## Al4B2N4AsP (space group Cm)
LDA results
calculated E_g^dir: 1.072 eV

## Sc2Sr2O5 (space group P4/mmm), -3% uniaxial strain along [100]
DD-RSH-CAM results
calculated E_g^dir: 4.917 eV

## 1T-PtS2, +1% biaxial strain in the (10-10) plane
HSE06+D3 results
calculated E_g^dir: 1.669 eV
strain energy: 1.225 meV per atom
mean in-plane stress σ_∥ (positive = tensile): 1.175 GPa

## wurtzite ZnTe, +1% uniaxial strain along [11-20]
HSE12s results
calculated E_g^dir: 2.280 eV
direction-averaged hole mass m_h (harmonic mean): 0.329 m_0
experiment: ZnTe (P63mc): band gap = 2.3 eV (nanostructure, micro-photoluminescence of single nanowires at room temperature); unstrained ZnTe (phase not stated): hole mass = 0.6 m_e (weighted average)

## scheelite-type WBaO4 (space group I4_1/a), -1.5% biaxial strain in the (001) plane
HSE06@PBE results
calculated E_g^dir: 6.595 eV

## CdLi2SiS2Se2 (space group Cc)
HSE12 results
calculated E_g^dir: 3.397 eV

## BeHg3S4 (space group Amm2)
HSE06 results
calculated E_g^dir: 1.206 eV

## Kr (space group Fm-3m)
DSH results
calculated E_g^dir: 12.43 eV
experiment: Kr (solid, Fm-3m): band gap = 11.7 eV (20 K, optical absorption)